Calculated properties

Within r2SCAN with HSE06 band edges, the point defect W_Ta in Ba3CdTa2O9 (barium cadmium tantalate) [P-3m1, trigonal] (remark: further charges may be stable) is found to have a zero-phonon line (ZPL) for hole capture at q = 0 of 4.02 eV, a reorganization energy for hole capture by the q = 0 defect of 0.94 eV, an average phonon energy for hole capture in charge state 0 of 80 meV, a lower bound on the electron–phonon coupling strength (Huang–Rhys S) for hole capture at defect charge 0 of 11.7, a classical energy barrier for hole capture by multiphonon emission at charge 0 of 2.54 eV and an emission peak energy for radiative hole capture in charge state 0 of 3.08 eV. Within r²SCAN, scandium manganese silicide (ScMn4Si2) [P42/mnm, tetragonal] (remark: With all its spins parallel, the crystal lies 194 meV per spin above this order in r2SCAN, which is far more than in the model. So its spins don't follow the model, and none of these values can be relied on) is found to have a TCW of -1510 K. Ge3SeTe2 [P3m1, trigonal] was studied in r2SCAN+rVV10, where its square root of the per-axis mean-square displacement (MSD) of Ge at 298 K equals 0.111 Å, its square root of the per-axis mean-square displacement (MSD) of Te at 298 K equals 0.095 Å and its square root of the per-axis mean-square displacement (MSD) of Se at 298 K equals 0.103 Å. Within r2SCAN with HSE06 band edges, C on O's site in rock-salt BaO [Fm-3m] (remark: further charges may be stable) is found to have a spectral width of the emission at T = 300 K (h⁺ capture, initial q = +2) of 0.71 eV. Within r2SCAN+rVV10 with HSE06 band edges, tetragonal BiOF(001) on a rhombohedral NaHF2(01-12) substrate (remark: this method missed its lab check) is found to have a conduction-band offset (BiOF minus NaHF2) of -2.94 eV. Within HSE06 + SOC, MgIn2Se4 [R-3m] is found to have a number density of carriers of each sign without doping at 600 K of 3.3e+14 cm⁻³. The point defect Mo_V in alpha-zinc pyrovanadate (in the growth regime where the defect forms most readily) was studied in r2SCAN with HSE06 band edges (remark: further charges may be stable), where its defect formation energy E^f for a mid-gap Fermi level equals -0.44 eV. thallium copper mercury chloride (TlCuHgCl5) [C2/c, monoclinic] was studied in r2SCAN+U+rVV10, where its Vzz(Hg) equals -19.9 ×10²¹ V/m², its η of the EFG at Hg equals 0.49, its absolute value of eQV_zz/h at the mercury nucleus equals 186 MHz and its highest-frequency Hg NQR line equals 96.8 MHz. NSY2 [P63/mmc, hexagonal] was studied in r²SCAN, where its luminous transmittance T_lum for a 10 nm thin film equals 55 %. Heusler AlMnRh2 was studied in r2SCAN + SOC, where its orbital magnetic moment of manganese with spins along [1 1 −1] equals 0.019 μB and its orbital magnetic moment of manganese with spins along [1 −1 0] equals 0.021 μB. Within r²SCAN, MoPd2Au intermetallic [R3m, rhombohedral] is found to have a Vzz(Mo) of -0.91 ×10²¹ V/m², an absolute value of eQV_zz/h at the molybdenum nucleus of 0.484 MHz, a highest-frequency Mo NQR line of 0.145 MHz, a Vzz(Au) of 10.9 ×10²¹ V/m² and a η of the EFG at Au of 0.00. potassium cerium indium bromide (KCe2InBr8) [P2/m, monoclinic] was studied in HSE06, where its theoretical minimum direct band gap equals 3.40 eV. The Al_Si–C_O pair in α-quartz silicon dioxide [P3221, trigonal] was studied in r²SCAN (remark: Al_Si–C_O(0) is lower with its parts further apart), where its E_bind ((Al_Si-C_O)^0 formed from Al_Si^- + C_O^+, > 0 is attractive) equals 1.52 eV. Within GW (G0W0@r2SCAN), CdZn3O4 [P3m1] is found to have a theoretical minimum direct band gap of 1.96 eV, a theoretical Eg^SOC of 1.95 eV and a theoretical direct band gap with SOC of 1.95 eV. Experiment gives CdZn3O4 (alloy, P63mc) a band gap of 2.46 eV (film, near-band-edge luminescence). Within r²SCAN, francium aluminum fluoride (Fr2AlF6) [Fm-3m, cubic] is found to have a NN Al–F separation of 1.80 Å and a NN Fr–F separation of 3.27 Å. Pr on Sr's site in Sr2GaNbO6 [I4/m] (in the growth that favours it most) was studied in r2SCAN with HSE06 band edges (remark: further charges may be stable), where its defect formation energy E^f for a mid-gap Fermi level equals -0.80 eV. Sr2CaBN3 [P4/mmm] was studied in r2SCAN + SOC, where its Seebeck coefficient S (undoped, DOS scattering, 600 K) equals -1001 uV/K. silver zinc indium sulfide (Ag2ZnIn2S5) [Cm, monoclinic] was studied in HSE06 + SOC, where its ratio of electrical conductivity to relaxation time at 600 K without doping equals 2.8e-05 ×10¹⁸ per Ω m s. Within r2SCAN + SOC, TiMnRh6 intermetallic [P4/mmm, tetragonal] is found to have an orbital magnetic moment of manganese with spins along c of 0.019 μB and a m_orb(Mn) for M ∥ a of 0.018 μB. Holes in hexagonal-diamond Ge [P63/mmc] was studied in HSE06 + SOC, where its S (600 K, doping 1e+18 cm⁻³) equals 142 uV/K, its S (600 K, doping 1e+19 cm⁻³) equals 248 uV/K and its S (600 K, doping 1e+20 cm⁻³) equals 121 uV/K. Within r²SCAN, ScIrSn2 intermetallic [Cmcm, orthorhombic] is found to have a Vzz(Ir) of 12.6 ×10²¹ V/m² and a η of the EFG at Ir of 0.35. Sc on Mg's site in Mg2PN3 [Cmc21] was studied in r2SCAN with HSE06 band edges, where its number of unpaired electrons in the -2 charge state equals 1. Y2CoGa [Amm2] was studied in r²SCAN, where its mean spins by Hirshfeld partitioning (Co) equals 1.42 μB. Within r²SCAN, nickel iridium gallium silicide (Ni5Ir2GaSi2) [P4/mbm, tetragonal] is found to have a Vzz(Ir) of -11.2 ×10²¹ V/m², a η of the EFG at Ir of 0.89, an absolute value of eQV_zz/h at the iridium nucleus of 220 MHz and a highest-frequency Ir NQR line of 124 MHz. Electrons in Ca2CuZn2P3 [P63/mmc] was studied in r2SCAN + SOC (remark: The undoped crystal's own electrons and holes change the coefficient by 10 μV/K or more up to 10¹⁹ per cm³ at 600 K and up to 10²⁰ at 900 K, and the second set's often at heavier doping and lower temperature too. Those values, of which some even have their sign reversed, hang on the gap, and on giving electrons and holes the same relaxation time. r2SCAN usually makes a gap too narrow. HSE06 gives these bands a gap of 0.88 eV), where its maximum S²σ/τ at 300 K equals 23 ×10¹⁰ W/(m K² s), its maximum S²σ/τ at 600 K equals 62 ×10¹⁰ W/(m K² s) and its maximum S²σ/τ at 900 K equals 100 ×10¹⁰ W/(m K² s). ZrMn4Ni15 intermetallic [P4/mmm, tetragonal] was studied in r2SCAN + SOC, where its magnetocrystalline anisotropy constant equals -0.12 MJ/m³ and its magnetocrystalline anisotropy (MCA) equals -0.013 meV per magnetic atom. AlIn2Ir2NiZr3 [Amm2, orthorhombic] was studied in r²SCAN, where its Vzz(Ir) equals 41.2 ×10²¹ V/m² and its η of the EFG at Ir equals 0.34. Within r2SCAN+rVV10, tetragonal Hf3Te2(001)/sulvanite-type Cu3VSe4(100) is found to have an interface dipole of -1.16 eV. RuSe2 (ruthenium diselenide) [Pa-3, cubic] (at the r2SCAN geometry) was studied in G0W0@HSE06, where its theoretical minimum direct band gap equals 1.24 eV. Fe2Rh3 intermetallic [C2/m, monoclinic] was studied in r2SCAN + SOC, where its magnetocrystalline anisotropy constant equals 0.27 MJ/m³ and its magnetocrystalline anisotropy (MCA) equals 0.055 meV per magnetic atom. Within r²SCAN, B4FeIr2Rh2Y2 [Fmmm, orthorhombic] is found to have a Vzz(Ir) of -11.7 ×10²¹ V/m², a η of the EFG at Ir of 0.30, an absolute value of eQV_zz/h at the iridium nucleus of 231 MHz and a highest-frequency Ir NQR line of 117 MHz. barium iridium oxide (Ba2IrO4) [P4/mmm, tetragonal] was studied in r²SCAN, where its Vzz(Ir) equals 50.5 ×10²¹ V/m² and its η of the EFG at Ir equals 0.00.